Computed values

Task: estimate the DFT-r2SCAN result for KNaFe2AuO3 (C2).
Answer: energy of formation -1.2 eV/atom

When CoF4Li (P21/c) is measured, the Néel temperature is 150 K (by neutron diffraction, on a powder).
Task: estimate the r2SCAN+U fit to orders, Monte Carlo result for CoF4Li (P21/c) (transition: Néel).
Answer: Néel temperature by the fit to orders 119 K